First-principles data

Crystal; Space group; System; measured; Functional; Remark; Atomic volume [Å3/atom]
PdO2F; C2221, #20; -1.5% (010) biaxial strain; -; PBEsol; -; 11.2
YScAu2Pb2; P3m1; -; -; rev-vdW-DF2; -; 23.7
ordered In0.5Al0.5Te; I-42d, #122; -; -; HSE06; -; 34.2
Kr (krypton); Fm-3m, #225; -; -; PBEsol+D3(BJ); -; 45.7
LaBi (lanthanum bismuthide); P4/mmm, #123; -; -; WC; -; 31.0
iridium magnesium silicide (Ir4Mg3Si); I4/mmm, #139; -; -; PET-MAD-S 1.6 (machine-learned potential); -; 14.0
strontium calcium cobalt sulfide (Sr2CaCoS6); P21/c, #14; collinear AFM, moments changing sign from one (001) plane to the next; -; PBEsol; -; 21.0
ordered GaP0.875Sb0.125; I-42m, #121; +0.8% (001) biaxial strain; -; PET-OMAD-S (machine-learned potential); -; 21.2
ZrCo2Sb2; P-3m1; -; -; vdW-DF3-opt2; -; 18.2
strontium carbide (Sr3C); Cmme, #67; P = 1.5 GPa; -; r2SCAN; -; 33.5
MnPd7 intermetallic; I4/mmm, #139; -; -; MACE-MPA-0 (machine-learned potential); -; 15.5
Cs6TeSO8F2; F-43m, #216; -1.5% (111) biaxial strain; -; PBEsol; -; 23.7
H4Hg2N2BrCl; Pmm2; +2.4% biaxial strain in the (001) plane; -; r2SCAN; -; 16.4
Heusler-type trimanganese silicide; -; +0.5% (001) biaxial strain; unstrained Mn3Si (Fm-3m): volume 11.71 Å³/atom (diffraction); MACE-MPA-0 (machine-learned potential); -; 10.9
tetragonal potassium niobate; -; -; volume 12.98 Å³/atom (diffraction); PET-OMAD-S+D3(BJ) (machine-learned potential); -; 12.6
chromium titanium tungsten nitride (Cr2TiW2N5); P3m1, #156; P3m1-type order, 5% pairs of dissimilar atoms; -; PET-OMat-S (machine-learned potential); -; 9.5
Li3PO4 (lithium phosphate); Pnma, #62; -; volume 9.85 Å³/atom (diffraction); r2SCAN+D3(BJ)-ATM; -; 9.6
W3Co2Al3 intermetallic; P-62m, #189; -1.2% (11-20) biaxial strain; -; HISS; -; 13.9
CaInVF6; P312; +2% uniaxial strain along [0001]; -; PET-OMat-S (machine-learned potential); -; 18.8
W3Ni4 intermetallic; I4/mmm, #139; -; -; PET-OMat-S (machine-learned potential); -; 13.1
PbO2 (lead dioxide); I41/amd, #141; +2% (100) biaxial strain; unstrained PbO2 (P42/mnm): volume 13.88 Å³/atom (diffraction); WC; -; 17.4
Zr2Sn3Se10; C2/m; +1.6% uniaxial strain along [010]; -; LDA; -; 24.8
Ar; P63/mmc; at 8 GPa; -; HSE06+D3; -; 23.7
HfNb2Cu intermetallic; P4/mmm, #123; -; -; r2SCAN; -; 17.5
VCrPt14 intermetallic; Imm2, #44; -; -; r2SCAN; -; 15.2
C4H6AuF6N2P; Pa-3, #205; uniaxial [110] strain of +2%; unstrained C4H6AuF6N2P (Pa-3): volume 11.80 Å³/atom (90 K, diffraction); SevenNet-l3i5+D3(BJ) (machine-learned potential); -; 12.0
RuCo2CuRh2Al6; Pmm2; -; -; r2SCAN; -; 12.6
SiO2; Imma; -; SiO2 (P3121): volume 12.58 Å³/atom (diffraction); r2SCAN; -; 11.2
lithium lanthanum iron oxide (LiLa2FeO6); R-3, #148; uniaxial [0001] strain of -1.5%; -; SevenNet-0 (machine-learned potential); not the ground state; 11.6
strontium tin hafnium oxide (SrSnHf2O6); R3, #146; -; -; r2SCAN; -; 15.7
Sc3Pd2Al3Ga intermetallic; P-6, #174; -; -; PBEsol; -; 17.4
Sc3Te2Se2; C2/m, #12; -; -; PET-OMat-S (machine-learned potential); -; 25.5